Computed values

Compound; Symmetry; Case; measured; Method; Remark; Calculated VBM–CBM gap [eV]
Cd2MgO6W; #146; at a pressure of 5 GPa; -; LDA; -; 2.5
HfLiSc2; #123; -; -; WC; -; 0.0
Ba3O7Sn2; #65; -; -; DD-r2SCANH; -; 4.5
MoNb3W2; #10; -; -; HISS; -; 0.0
CoFeNi3; #8; -; -; HSE06; doubtful: the cell isn't fully relaxed; 0.0
Ti3S3SeTe2; P31m; -; -; HSE06+D3(BJ); -; 0.0
zinc-blende BeS; F-43m; -1.5% biaxial strain in the (110) plane; unstrained BeS (F-43m): band gap 5.5 eV; DSH; -; 4.4
copper antimony ditelluride; #62; -; -; PBEsol; -; 0.1
Al2NP; #160; at a pressure of 2.5 GPa; -; r2SCAN0; -; 1.3
Al2Ga3N6Tl; #156; -; -; r2SCAN+rVV10; -; 0.3
indium vanadate; #30; -; -; HSE06; -; 3.7
FeOSc3; #221; -; -; PBEsol+DMFT; -; 0.0
B3GaP4; #156; -; -; HSE06; doubtful; 0.4
AlAuS2; #84; -; -; r2SCAN; -; 3.5
AuS2Sc; #160; -; -; DD-PBE0+SOC; -; 1.1
wurtzite indium(III) arsenide; -; under biaxial strain of -4.5% in the (0001) plane; InAs (wurtzite, P63mc): band gap 0.44 eV (nanostructure, 300 K, polarized photocurrent spectroscopy); BEEF-vdW; -; 0.0